Calculated properties

Task: estimate the EAM (force field) result for bcc Fe (space group Im-3m) (-1.5% biaxial strain in the (001) plane).
Answer: energy relative to the unstrained structure 3.394 meV atom⁻¹ and mean in-plane stress (negative in compression) -3.040 GPa

Q: What does r²SCAN give for In2LiGe (space group F-43m)?
A: The volumetric mass density is 5.847 g/cc, the mean nearest-neighbour (NN) spacing is 3.055 Å, the lattice parameter a is 7.056 Å and the In-site bond length averaged over the 8 nearest neighbours is 3.055 Å.

Q: What does r²SCAN give for matlockite-type SrFCl (remark: without LO-TO splitting)?
A: The highest-frequency Γ mode without LO–TO splitting is 315 cm-1.

Task: estimate the PBEsol result for V3Mn3Sn2 (space group Pm) (at 7.5 GPa).
Answer: density of states N(E) averaged over approximately EF ± 0.2 eV 0.830 states/eV per atom, degree of spin polarisation around EF 4.46 % and maximum site-projected spin moment 1.347 Bohr magnetons

Q: What does PET-OMat-S (machine-learned potential) give for ordered Hf0.5Ti0.5S2 (space group P-4m2, No. 115) (remark: without LO-TO splitting)?
A: The highest-frequency Γ mode without LO–TO splitting is 383 cm-1.

Task: estimate the PW91 result for GaB2As3 (space group Imm2, No. 44) (under biaxial strain of -0.5% in the (001) plane).
Answer: average electron effective mass 0.32 m_0

Q: What does r²SCAN give for RuNb3O8 (space group Immm, No. 71) (remark: doubtful)?
A: The Ru-site bond length averaged over the 6 nearest neighbours is 2.070 Å.

Q: What does PBEsol give for In2GaSb3 (space group Imm2, No. 44) (uniaxial strain ε = +1.6% along [010])?
A: The longest center-to-vertex distance in the Sb coordination polyhedron is 2.824 Å and the mean transverse normal strain is -0.432 %.

Task: estimate the SevenNet-0 (machine-learned potential) result for hcp metallic silver (space group P63/mmc, No. 194) (+1.5% biaxial (11-20) strain at constant perpendicular cell length).
Answer: energy relative to the unstrained structure 4.710 meV atom⁻¹ and mean in-plane stress (negative in compression) 2.663 GPa

Task: estimate the GW (G₀W₀@LDA) result for titanium orthosilicate (space group F-43m, No. 216).
Answer: calculated band gap 7.26 eV

Experiment gives unstrained Sr2SnO4 (Cmce) an optical gap of 4.6 eV (roughly, at an unstated temperature, by optical absorption).
Task: estimate the HSE06@PBE result for Ruddlesden-Popper distrontium stannate (space group I4/mmm, No. 139) (under biaxial strain of -2% in the (001) plane).
Answer: calculated smallest valence-to-conduction band gap at the same k-point 5.079 eV

Q: What does RPBE give for ScIn2GaO6 (space group R3)?
A: The average electron effective mass is 0.29 m_0.

Q: What does PBE+U give for CaFe2As2O8 (space group P1, No. 1)?
A: The maximum site-projected spin moment is 3.740 Bohr magnetons.

Q: What does PBE+D3(BJ) give for MoSSe (space group P-6m2, No. 187) (under biaxial strain of +2% in the (0001) plane)?
A: The lattice parameter a is 3.275 Å, the c-axis lattice parameter is 12.31 Å, the volumetric mass density is 6.013 g/cc, the mean nearest-neighbour (NN) spacing is 2.478 Å, the shortest Se nearest-neighbour distance is 2.527 Å and the longest center-to-vertex distance in the Se coordination polyhedron is 2.527 Å.

In experiments on Al2O3 (corundum, R-3c), the highest zone-centre phonon is 751 cm⁻¹ (ceramic, Raman backscattering).
Task: estimate the PBEsol result for theta-aluminum(III) oxide (space group C2/m, No. 12) (remark: without LO-TO splitting).
Answer: highest-frequency Γ mode without LO–TO splitting 819 cm-1

Measurements on Mg2Ni (P6222) find a formation enthalpy of -51.9 kJ/mol.
Q: What does vdW-DF-C09 give for Mg2Ni (space group I4/mcm) (remark: doubtful: it includes the strain energy of another functional's geometry)?
A: The ΔHf is -0.12 eV/atom.

Task: estimate the HSE06@PBE result for SnHfO4 (space group I41/a, No. 88) (at the lattice parameters of SnGeO4).
Answer: calculated smallest valence-to-conduction band gap at the same k-point 5.460 eV

Q: What does LDA give for GeSc4Te7 (space group P-3m1, No. 164)?
A: The direction-averaged hole mass mh (harmonic mean) is 0.438 m_0, the GH is 22.55 GPa, the Hill-averaged Young's modulus is 56.04 GPa, the stiffness matrix element C11 is 83.43 GPa, the stiffness matrix element C12 is 21.10 GPa and the stiffness matrix element C13 is 17.65 GPa.

Task: estimate the PBE result for Sc2Ni2N3Cl3 (space group P-6m2, No. 187).
Answer: maximum site-projected spin moment 1.064 Bohr magnetons

Task: estimate the r²SCAN result for ordered AlP0.8As0.2 (space group I-4, No. 82).
Answer: incompressibility 88 GPa

Q: What does vdW-DF-C09 give for La11Ni4In9 (space group Cmmm, No. 65)?
A: The calculated band gap is 0.00 eV.

Task: estimate the PBEsol result for Ga2AlN3 (space group P3m1) (+4.5% biaxial strain in the (0001) plane) (remark: without LO-TO splitting).
Answer: highest-frequency Γ mode without LO–TO splitting 718 cm-1

Measurements on Al0.5Ga1.5O3 (alloy, monoclinic beta, C2/m) find a band gap of 5.15 eV (film, XPS energy loss onset).
Q: What does HSE06@PBE give for Ga3AlO6 (space group Cm)?
A: The calculated band gap is 4.53 eV.

Task: estimate the PBE result for LuFeO3 (space group P63cm, No. 185) (uniaxially strained by -2.4% along [0001], zero transverse strain) (remark: doubtful).
Answer: density of states N(E) averaged over approximately EF ± 0.4 eV 0.537 states/eV per atom and degree of spin polarisation around EF -16.07 %

When Sb2Se3 (Pnma) is measured, the volume is 27.09 Å³/atom (diffraction).
Task: estimate the PET-MAD-S 1.6+D3(BJ) (machine-learned potential) result for Sb2Se3 (space group Pnma).
Answer: average volume per atom 27.9 A^3/atom

Task: estimate the PBEsol result for cubic Ba2BiTaO6 (uniaxial strain ε = +1% along [111]).
Answer: lattice parameter a 8.576 Å, volumetric mass density 8.009 g/cc, mean nearest-neighbour (NN) spacing 2.220 Å, shortest O nearest-neighbour distance 1.982 Å, longest center-to-vertex distance in the O coordination polyhedron 1.982 Å and mean transverse normal strain -0.396 %

Task: estimate the LDA result for PbCdSe2 (space group P3m1, No. 156).
Answer: average volume per atom 31.7 A^3/atom

Task: estimate the MACE-MPA-0 (machine-learned potential) result for BaSr2Zr3O9 (space group Cmmm) (remark: without LO-TO splitting).
Answer: highest-frequency Γ mode without LO–TO splitting 781 cm-1

Q: What does PET-OMat-S (machine-learned potential) give for disodium disulfide (space group Pm-3m, No. 221) (at p = 6 GPa)?
A: The ΔH relative to P63/mmc is 302.7 meV atom⁻¹.

Task: estimate the WC result for TaTi3Si3Ge (space group Pm, No. 6) (remark: doubtful: it includes the strain energy of another functional's geometry).
Answer: ΔHf -0.48 eV/atom

Q: What does LDA give for PdAg3 (space group Cmmm)?
A: The density of states N(E) averaged over approximately EF ± 0.2 eV is 0.306 states/eV per atom and the mean magnitude of the group velocity on the Fermi surface is 8.821 10⁵ m/s.

Q: What does PBEsol give for Sc3BAlN5 (space group Cm, No. 8) (remark: without LO-TO splitting)?
A: The highest-frequency Γ mode without LO–TO splitting is 1128 cm-1.